First-principles data

Sc₃TiIn₄ (space group I4/mmm, #139) (keeping the LuSc₃In₄ lattice) was studied in r²SCAN, where its electronic DOS in a window of about ±0.2 eV centered on the Fermi energy equals 0.538 states/eV per atom and its spin polarization near the Fermi level equals 36.17 %. Within RPA@r²SCAN, ZrW (space group Fd3̄m, #227) is found to have a formation energy per atom of 0.2 eV/atom. Within PET-OMAD-S (machine-learned potential), Ru2As3P (space group Pm) is found to have a volume per atom of 16 A^3/atom. Within DFT-LDA, SrPtAs₂O₈ (space group C2/m, #12) (remark: doubtful) is found to have an effective mass of electrons of 1.53 m_0. Within optB88-vdW, LaPd₂In (space group R3̄m, #166) is found to have a volume per atom of 23 A^3/atom. Experimentally, LaPd2In (P63/mmc) has a volume of 21.84 Å³/atom (293 K, diffraction). Within GGA-PBEsol, TaSe4 (space group P4/mcc) is found to have a calculated bandgap of 0.0 eV. Within HSE, YInSe₂ (space group R3m, #160) is found to have a formation energy per atom of -1.5 eV/atom. Within SevenNet-0 (machine-learned potential), Cu₂Ga₂SSe₃ (space group C2, #5) is found to have a bulk modulus B of 61 GPa. Within GGA-PBEsol, CdHfN₂ (space group P3m1, #156) (remark: without LO-TO splitting) is found to have an ω_max(Γ) of 654 1/cm. Within CAM-B3LYP, Mg₃CdO₄ (space group P6̄m2, #187) (keeping the Mg₃ZnO₄ lattice) is found to have a calculated min. direct gap of 6.473 eV. Within r²SCAN, monoclinic LaNbO₄ (under uniaxial strain of +1.6% in the [001] direction) is found to have an E_strained − E_unstrained of 0.372 meV/atom and a stress along the uniaxial loading direction (positive for tension) of 0.324 GPa. A15 V₃Sn (space group Pm3̄n, #223) (under uniaxial strain of -0.5% in the [110] direction) was studied in HSE, where its calculated bandgap equals 0.0 eV. In experiments on unstrained V3Sn (A15, Pm-3n), the band gap is 0 eV (a metal, no gap).